Calculated properties

Measurements on CrF4 (C2/c) find a volume of 12.42 Å³/atom (diffraction). According to r²SCAN+U, chromium tetrafluoride (space group I41md, tetragonal) has a volume of 12 A^3/atom. At the r²SCAN+rVV10 level, VCl2·2H2O (space group C2/m) shows a volume of 13 A^3/atom. According to r²SCAN+rVV10, Cs2LaIO6 (space group Fm-3m) has a volume of 16 A^3/atom. At the r2SCAN meta-GGA level, Mn5RhPd2 (space group I4/mmm) shows a volume of 15 A^3/atom. When Sr2Mg(BO3)2 (C2/m) is measured, the volume is 11.35 Å³/atom (113 K, diffraction). According to DFT (PBE), Sr2Mg(BO3)2 (space group C2/m, monoclinic) has a volume of 12 A^3/atom. According to r²SCAN+rVV10, Fr4TlIBr4 (space group Cmcm, orthorhombic) has a volume of 41 A^3/atom. When CrO2 (P42/mnm) is measured, the volume is 9.50 Å³/atom (diffraction). At the DFT (PBE) level, rutile CrO2 (space group P42/mnm) shows a volume of 10 A^3/atom. According to r2SCAN meta-GGA, Cs2Au2Bi intermetallic (space group P-3m1, trigonal) has a volume of 40 A^3/atom. At the r²SCAN+rVV10 level, BaS2O3 (space group P21/m, monoclinic) shows a volume of 19 A^3/atom. At the r²SCAN+U level, NaLi2FeF6 (sodium lithium iron fluoride) (space group Fm-3m, cubic) shows a volume of 13 A^3/atom. At the r2SCAN meta-GGA level, Zr4TcB2As (space group Amm2, orthorhombic) shows a volume of 16 A^3/atom. According to r²SCAN+rVV10, Bi4Se3S3 (space group Pmn21, orthorhombic) has a volume of 27 A^3/atom. According to r²SCAN+rVV10, PaON (space group Pnma, orthorhombic) (no spin) has a volume of 12 A^3/atom. According to r²SCAN0, KAlSi3O8 (space group Cm, monoclinic) has a volume of 9 A^3/atom. According to HSE06 hybrid DFT, Li2AgP (lithium silver phosphide) (space group P63/mmc, hexagonal) has a volume of 16 A^3/atom. In the lab, Te (P3121) shows a volume of 34.00 Å³/atom (diffraction). According to DFT (PBE), tellurium (space group Cmcm, orthorhombic) has a volume of 38 A^3/atom. At the HSE06 hybrid DFT level, MgBe4CdAs4 (magnesium beryllium cadmium arsenide) (space group R3m, rhombohedral) shows a volume of 16 A^3/atom. Measurements on K2MnTe2 (Ibam) find a volume of 36.25 Å³/atom (diffraction). At the DFT (PBE) level, K2MnTe2 (potassium manganese telluride) (space group Ibam, orthorhombic) shows a volume of 37 A^3/atom. At the rev-vdW-DF2 level, C2N4S2 (space group C2/m, monoclinic) shows a volume of 16 A^3/atom. According to r2SCAN meta-GGA, BaHfTe3 (barium hafnium telluride) (space group P63/mmc, hexagonal) has a volume of 35 A^3/atom. At the r²SCAN+U level, Rb2NaCoF6 (space group Fm-3m) shows a volume of 15 A^3/atom. At the DFT (PBE) level, Na2ZnSnO4 (space group Pc) shows a volume of 15 A^3/atom. Experiment gives Ag2HgI4 (I-4) a volume of 36.01 Å³/atom (diffraction). At the DFT (PBE) level, beta-silver tetraiodomercurate shows a volume of 40 A^3/atom. At the r2SCAN meta-GGA level, VCl2F (space group Fddd) shows a volume of 22 A^3/atom.